First-principles data

r2SCAN+U gives BeAlCrO4 [Pnma] a net magnetization of 0.00 μ_B/atom.
r2SCAN+rVV10 gives CaAgBi [P63mc] a ΔE_f of -0.65 eV per atom.
r²SCAN predicts that FeSi2 [Fm-3m] has a theoretical density of 4.80 g cm⁻³, an energy above the lowest-energy combination of other phases of 205 meV per atom, a cohesive energy of the solid of 4.75 eV per atom and an electronic density of states at the Fermi level N(E_F) of 0.76 per eV per atom. In experiments on FeSi2 (Cmce), the density is 4.9 g/cm³ (300 K).
PBEsol gives orthorhombic CaRuRh2B2 (calcium ruthenium rhodium boride) [Cmmm] a net magnetization of 0.00 μ_B/atom.
HSE06 gives monoclinic Al2SeS2 [C2/m] a net magnetization of 0.00 μ_B/atom.
r²SCAN gives monoclinic CdAu(CN)3 [P2_1/m] a ΔE_f of 0.35 eV per atom.
r²SCAN predicts that rhombohedral Co6Zn intermetallic [R-3] has a net magnetization of 1.52 μ_B/atom.
HSE06 predicts that monoclinic BeCO3·H2O [Pc] has a ΔE_f of -1.61 eV per atom.
PBEsol predicts that cubic Zr2H3 (zirconium hydride) [Ia-3d] has a ΔE_f of -0.55 eV per atom.
r2SCAN+rVV10 predicts that Lu2MnSe4 [Fd-3m] has a theoretical density of 6.55 g cm⁻³, an energy above the lowest-energy combination of other phases of 9 meV per atom and a cohesive energy of the solid of 5.10 eV per atom.
PBE predicts that tetragonal Sr2ScPaO6 (strontium scandium protactinium oxide) [I4/m] has a net magnetization of 0.00 μ_B/atom.
r2SCAN+rVV10 gives 15R-ZnS a V/N of 19.4 Å^3/atom. Measurements on ZnS (R3m) find a volume of 19.85 Å³/atom (15-layer polytype, diffraction).
HSE06 predicts that NaAuF2 [P6222] has a V/N of 24.6 Å^3/atom.
r²SCAN gives cubic Ba2CaWO6 a V/N of 14.8 Å^3/atom. As measured, Ba2CaWO6 (I4/m) has a volume of 14.76 Å³/atom (diffraction).
r²SCAN gives KB2F7 [Pca21] a theoretical density of 2.38 g cm⁻³, an energy above the lowest-energy combination of other phases of 17 meV per atom and a cohesive energy of the solid of 5.07 eV per atom.
r²SCAN predicts that tetragonal CuBS2 [P-4m2] has a net magnetization of 0.00 μ_B/atom.
PBE gives hexagonal Ca3La2Pb3 intermetallic [P6_3/mcm] a ΔE_f of -0.58 eV per atom.
r2SCAN+U predicts that tetragonal CdNi2O4 (cadmium nickel oxide) [I4_1/amd] has a ΔE_f of -1.06 eV per atom.
r2SCAN+U predicts that monoclinic Li2Fe3Mo3O8 (lithium iron molybdenum oxide) [C2/m] (remark: the magnetic order is undecided) has a site magnetic moment (max.) of 3.44 μ_B, a saturation magnetisation μ_0M_s of 0.00 T and an energetic preference for ferromagnetism over the lowest-lying alternative ordering of -29 meV per magnetic atom.
r2SCAN+rVV10 predicts that ReCl4 [Fdd2] has a maximum altermagnetic spin splitting of 0.37 eV, a mean altermagnetic band splitting of 0.064 eV and a stabilization energy of the best altermagnetic state over the best non-altermagnetic state of 8.7 meV per magnetic atom.
PBE predicts that SrCaLu2O5 [Cmcm] has a V/N of 14.5 Å^3/atom.
r²SCAN gives hexagonal LuZnAl intermetallic [P-6m2] a net magnetization of 0.00 μ_B/atom.
r²SCAN gives NaAgF3 [Cc] a theoretical bandgap energy of 0.60 eV.
r²SCAN predicts that orthorhombic Ag5Mg2F7 (silver magnesium fluoride) [Cmmm] has a V/N of 14.1 Å^3/atom.